Computed values

- Y₃CuO₆ (space group P1̄), (110) face, 8.6 Å thick film: PBEsol ionization potential 5.53 eV
- Pb₅S₃SeTe (space group Imm2), (100) face, 4.3 Å thick film: PBEsol ionization potential 4.27 eV
- Lu₂O₃ (space group R3̄c), (0001) face, 9.8 Å thick film: r2SCAN ionization potential 3.43 eV
- post-perovskite CaSnO₃, (110) face, 9.0 Å thick film: PBEsol ionization potential 5.75 eV [measured: CaSnO3 (Pnma): ionisation energy 8.207 eV (film, 17 nm, in situ UPS)]
- Zn₂SeTe (space group I4̄2d), (110) face, 14.5 Å thick film: HSE06 ionization potential 5.98 eV
- SnSe₂ (space group R3̄m), 2D sheet, 1 layer thick: HSE06+D3 ionization potential 6.56 eV
- ThCr2Si2-type RbCo₂Se₂ (space group I4/mmm), (101) face, 11.0 Å thick film: HSE06 ionization potential 4.63 eV
- BaSrPtO₃ (space group C2/m), (100) face, 19.4 Å thick film: AM05 ionization potential 1.59 eV
- Cs₃GaF₆ (space group R3̄), (112̄0) face, 6.7 Å thick film: HISS+SOC ionization potential 8.75 eV
- GdCuO₂ (space group R3̄m), (112̄0) face, 3.6 Å thick film: HSE06 ionization potential 5.26 eV
- CdZn₄SeTe₄ (space group R3m), (112̄0) face, 8.6 Å thick film: TM ionization potential 5.38 eV
- ScBi₃S₆ (space group P2₁/m), (010) face, 7.7 Å thick film: optPBE-vdW ionization potential 5.69 eV
- GeSi₅C₂ (space group P3m1), (112̄0) face, 8.4 Å thick film: mBEEF ionization potential 4.87 eV
- Hf₃PtSe₈ (space group C2/m), 2D sheet, 2 ML: HSE06+D3 ionization potential 5.79 eV
- Pb₃S₂Te (space group C2/c), (010) face, 13.0 Å thick film: LAK ionization potential 4.82 eV
- Al₃B₂P₄As (space group Cm), (010) face, 3.6 Å thick film: HISS+SOC ionization potential 6.31 eV
- LuTaO₄ (space group C2/m), (110) face, 11.3 Å thick film: r2SCAN+rVV10 ionization potential 6.85 eV
- K₂PtSb₂ (space group Cmcm), (100) face, 13.8 Å thick film: HSE06 ionization potential 3.41 eV
- MgAg₂TiSe₄ (space group I4̄), (100) face, 11.8 Å thick film: HSE06 ionization potential 6.53 eV
- KClF₂ (space group R3̄m), (112̄0) face, 6.5 Å thick film: PBEsol ionization potential 6.12 eV
- Ga5PAs4 (space group Imm2), (100) surface, 7.9 Å film: PBEsol ionization potential 5.03 eV
- LuHOSe (space group P2₁/m), (100) face, 15.2 Å thick film: r2SCAN ionization potential 5.36 eV
- Cs₂Se (space group Fdd2), (010) face, 4.8 Å thick film: HSE06 ionization potential 3.07 eV
- InAlSe2 (space group C2/c), (001) surface, 9.8 Å film: HISS ionization potential 5.47 eV
- hexagonal CsVCl₃ (space group P6₃/mmc), (112̄0) face, 10.8 Å thick film: HSEsol (remark: not the ground state) ionization potential 4.64 eV
- In3SeF7, Br substituting for F (site 1 of 3) in a sheet, 1 in 21: LDA (remark: doubtful) ionization potential 7.74 eV
- CdZn₃S₄ (space group Cm), (010) face, 7.7 Å thick film: LDA ionization potential 6.21 eV
- CuHgSI (space group Pna2₁), (010) face, 4.2 Å thick film: HISS ionization potential 6.58 eV
- double perovskite La₂NiPtO₆, (010) face, 11.3 Å thick film: HSE06 ionization potential 6.23 eV
- Ca₂ZnO₃ (space group Immm), (001) face, 14.5 Å thick film: LDA+U ionization potential 3.37 eV
- ZrS2Br2, Cl substituting for Br in a sheet, 25% Cl: WC (remark: doubtful: the result may have an error that comes from the set-up or the analysis) ionization potential 6.11 eV
- alpha-HGaO₂, (010) face, 4.5 Å thick film: r2SCAN ionization potential 8.77 eV